First-principles data

With HSE06, we obtain for neutral Sr<sub>La</sub> (site 2 of 4) in rhombohedral La<sub>4</sub>Sr<sub>3</sub>O<sub>9</sub> [R3] (32-atom supercell) (remark: doubtful: the k-mesh, or the interpolation on it, may be too coarse) a theoretical largest spacing between adjacent energy levels near the Fermi level of 4.338 eV.
With HSE06, we obtain for Fe<sub>Sn</sub> in monoclinic PtSnS<sub>2</sub>Se<sub>2</sub> [C2] (1 out of 4) a theoretical largest spacing between adjacent energy levels near the Fermi level of 0.778 eV, a theoretical energy gap between occupied and unoccupied states of 0.778 eV, a net spin magnetic moment per cell of 4 μB and a maximum spin magnetic moment on a single atom of 3.554 μB.
Experiment gives undoped Cs2TeBr6 (Fm-3m) an optical gap of 1.9 eV (powder, absorption edge). With r2SCAN+D4, we obtain for neutral V<sub>Te</sub> in vacancy-ordered double perovskite Cs<sub>2</sub>TeBr<sub>6</sub> (36-atom supercell) a theoretical largest spacing between adjacent energy levels near the Fermi level of 1.361 eV and a theoretical energy gap between occupied and unoccupied states of 1.361 eV.
Calculations on Cd<sub>Tl</sub> in orthorhombic AlTl<sub>2</sub>F<sub>5</sub> [Cmcm] (1 out of 8) with RS-DDH (remark: doubtful) yield a theoretical largest spacing between adjacent energy levels near the Fermi level of 3.300 eV.
When In2BaO4 (monoclinic, P21/c) is measured, the band gap is 2.8 eV (powder, diffuse reflectance). Calculations on monoclinic In<sub>2</sub>BaO<sub>4</sub> [P2<sub>1</sub>/m] with TASK yield a theoretical largest spacing between adjacent energy levels near the Fermi level of 3.873 eV and a theoretical energy gap between occupied and unoccupied states of 3.873 eV.
Calculations on neutral Vac<sub>F</sub> (site 1 of 2) in rhombohedral VNaCs<sub>2</sub>F<sub>6</sub> [R-3m] (40-atom supercell) with LC-ωPBE (remark: doubtful) yield a theoretical largest spacing between adjacent energy levels near the Fermi level of 5.412 eV.
Calculations on Sr substituting for Ba in BaMgLa2O5 [Immm] (1 in 5) with DD-RSH-CAM yield a theoretical largest spacing between adjacent energy levels near the Fermi level of 5.488 eV and a theoretical energy gap between occupied and unoccupied states of 5.488 eV.
With HSEsol, we obtain for Sb<sub>S</sub> (3-fold site) in monoclinic Zn<sub>2</sub>SrK<sub>2</sub>S<sub>4</sub> [C2/m] (1 out of 24) a theoretical largest spacing between adjacent energy levels near the Fermi level of 1.604 eV, a theoretical energy gap between occupied and unoccupied states of 1.032 eV, a net spin magnetic moment per cell of 1 μB and a maximum spin magnetic moment on a single atom of 0.345 μB.
Calculations on neutral H<sub>i</sub> in monoclinic CaGe<sub>3</sub>S<sub>4</sub> [Pm] (32-atom supercell) with HSE06 (remark: doubtful: the cells may differ in a second way, such as a distortion that only some of them made, so their differences needn't come from the stated change) yield a theoretical largest spacing between adjacent energy levels near the Fermi level of 0.727 eV.
Calculations on neutral Sb<sub>As</sub> in orthorhombic Al<sub>2</sub>Ga<sub>2</sub>AsSb<sub>3</sub> [Pmm2] (32-atom supercell) with PBEsol yield a theoretical largest spacing between adjacent energy levels near the Fermi level of 0.279 eV and a theoretical energy gap between occupied and unoccupied states of 0.279 eV.
With HISS, we obtain for a freestanding sheet of Bi<sub>2</sub>Sb<sub>2</sub>Se<sub>3</sub>Te<sub>3</sub> a theoretical largest spacing between adjacent energy levels near the Fermi level of 0.999 eV and a theoretical energy gap between occupied and unoccupied states of 0.999 eV.
Calculations on Pt substituting for Ni in Ni2SiO4 [Fd-3m] (1 in 8) with r2SCAN50 yield a theoretical largest spacing between adjacent energy levels near the Fermi level of 6.073 eV, a theoretical energy gap between occupied and unoccupied states of 6.073 eV, a net spin magnetic moment per cell of 14 μB and a maximum spin magnetic moment on a single atom of 1.825 μB.
Experimentally, undoped AgHgPS4 (Pc) has a band gap of 2.63 eV (optical band gap). With PBEsol, we obtain for a neutral P vacancy in AgHgPS4 [Pc] (28-atom cell) a theoretical largest spacing between adjacent energy levels near the Fermi level of 1.094 eV and a theoretical energy gap between occupied and unoccupied states of 0.000 eV.
Calculations on neutral O<sub>i</sub> in triclinic Ga<sub>5</sub>In<sub>3</sub>Se<sub>4</sub>S<sub>4</sub> [P1] (32-atom supercell) with rMS-RPBEl yield a theoretical largest spacing between adjacent energy levels near the Fermi level of 1.304 eV and a theoretical energy gap between occupied and unoccupied states of 1.304 eV.
With r²SCAN, we obtain for trigonal Zn<sub>4</sub>Be<sub>2</sub>SSe<sub>5</sub> [P3m1] a theoretical largest spacing between adjacent energy levels near the Fermi level of 2.373 eV and a theoretical energy gap between occupied and unoccupied states of 2.373 eV.
Calculations on neutral V<sub>Sn</sub> (next to 6 Se) in monoclinic Sn<sub>2</sub>ZrSSe<sub>5</sub> [Cm] (27-atom supercell) with HSE06+D3(BJ) (remark: doubtful: the cell, or its vacuum, may be too small for this result) yield a theoretical largest spacing between adjacent energy levels near the Fermi level of 0.350 eV and a theoretical energy gap between occupied and unoccupied states of 0.000 eV.
With HSE06, we obtain for neutral V<sub>Tl</sub> (6-fold site) in monoclinic Tl<sub>3</sub>Cs<sub>2</sub>Br<sub>5</sub> [C2/m] (30-atom supercell) a theoretical largest spacing between adjacent energy levels near the Fermi level of 3.588 eV and a theoretical energy gap between occupied and unoccupied states of 0.000 eV.
Calculations on Rb<sub>Cs</sub> in tetragonal CdLiCsTe<sub>2</sub> [I-4m2] (1 out of 9) with HSE06 yield a theoretical largest spacing between adjacent energy levels near the Fermi level of 2.369 eV and a theoretical energy gap between occupied and unoccupied states of 2.369 eV.
Calculations on Se<sub>O</sub> (site 1 of 2) in monoclinic CrO<sub>2</sub>F<sub>2</sub> [P2<sub>1</sub>/c] (1 out of 16) with HSE06 (remark: doubtful: a label or description may not fit the structure that was computed) yield a theoretical largest spacing between adjacent energy levels near the Fermi level of 1.974 eV and a theoretical energy gap between occupied and unoccupied states of 1.974 eV.
In the lab, Si0.5Ge0.5 (alloy, amorphous) shows an optical gap of 1.45 eV (film, hydrogenated a-Si,Ge:H, about 50 at.% Ge, glow discharge, Tauc plot). Calculations on neutral Si<sub>Ge</sub> (site 4 of 8) in rhombohedral ordered Si<sub>0.5</sub>Ge<sub>0.5</sub> [R3m] (48-atom supercell) with LDA yield a theoretical largest spacing between adjacent energy levels near the Fermi level of 0.351 eV and a theoretical energy gap between occupied and unoccupied states of 0.351 eV.
With CAM-B3LYP, we obtain for trigonal ZnCd<sub>3</sub>S<sub>2</sub>Te<sub>2</sub> [P3m1] a theoretical largest spacing between adjacent energy levels near the Fermi level of 3.426 eV and a theoretical energy gap between occupied and unoccupied states of 3.426 eV.
Calculations on orthorhombic SnMgO<sub>2</sub> [Aem2] with HISS yield a theoretical largest spacing between adjacent energy levels near the Fermi level of 2.648 eV and a theoretical energy gap between occupied and unoccupied states of 2.648 eV.
Calculations on N<sub>O</sub> (3-fold site) in weberite-type Na<sub>2</sub>Te<sub>2</sub>O<sub>7</sub> (1 out of 28) with r²SCAN yield a theoretical largest spacing between adjacent energy levels near the Fermi level of 1.594 eV and a theoretical energy gap between occupied and unoccupied states of 1.594 eV.
With HSE06, we obtain for a neutral Li-on-Zn antisite in Li4ZnN2 [R-3m] (28-atom cell) (remark: doubtful: the moment doesn't fit the electron count, so bands are partly filled on this k-mesh) a theoretical largest spacing between adjacent energy levels near the Fermi level of 1.804 eV, a theoretical energy gap between occupied and unoccupied states of 0.000 eV, a net spin magnetic moment per cell of 0.750 μB and a maximum spin magnetic moment on a single atom of 0.187 μB.
With B3PW91, we obtain for monoclinic InTlRb<sub>2</sub>I<sub>4</sub> [P2/m] a theoretical largest spacing between adjacent energy levels near the Fermi level of 3.829 eV and a theoretical energy gap between occupied and unoccupied states of 3.829 eV.
With HISS, we obtain for MnBiAsO5 [P-1] a theoretical largest spacing between adjacent energy levels near the Fermi level of 4.779 eV, a theoretical energy gap between occupied and unoccupied states of 4.779 eV and a maximum spin magnetic moment on a single atom of 4.431 μB.
In experiments on undoped GaS (beta polytype, hexagonal, P63/mmc), the band gap is 2.53 eV (300 K, photomodulated reflectance). Calculations on Al<sub>Ga</sub> in beta-GaS (1 out of 16) with HSE06+D3(BJ) yield a theoretical largest spacing between adjacent energy levels near the Fermi level of 2.363 eV and a theoretical energy gap between occupied and unoccupied states of 2.363 eV.
Calculations on pyrite-type SiN<sub>2</sub> with HSE06 yield a theoretical largest spacing between adjacent energy levels near the Fermi level of 6.910 eV and a theoretical energy gap between occupied and unoccupied states of 6.910 eV.
With SCAN0, we obtain for Ag substituting for Cu (site 2 of 2) in Cu2GaAlS2Se2 [C2] (1 in 10) a theoretical largest spacing between adjacent energy levels near the Fermi level of 3.047 eV and a theoretical energy gap between occupied and unoccupied states of 3.047 eV.
Measurements on undoped CrSi2 (P6222) find a band gap of 0.3 eV (300 K). With r²SCAN, we obtain for Ag<sub>Si</sub> in C40 CrSi<sub>2</sub> (1 out of 18) a theoretical largest spacing between adjacent energy levels near the Fermi level of 0.366 eV and a theoretical energy gap between occupied and unoccupied states of 0.000 eV.
Calculations on monoclinic Al<sub>2</sub>Sc<sub>3</sub>YN<sub>6</sub> [P2/m] with BLYP yield a theoretical largest spacing between adjacent energy levels near the Fermi level of 0.436 eV and a theoretical energy gap between occupied and unoccupied states of 0.436 eV.
With DD-r2SCANH, we obtain for neutral Vac<sub>O</sub> (site 2 of 6) in orthorhombic VNbTa<sub>2</sub>O<sub>10</sub> [Amm2] (28-atom supercell) a theoretical largest spacing between adjacent energy levels near the Fermi level of 3.882 eV, a theoretical energy gap between occupied and unoccupied states of 3.882 eV, a net spin magnetic moment per cell of 2 μB and a maximum spin magnetic moment on a single atom of 0.809 μB.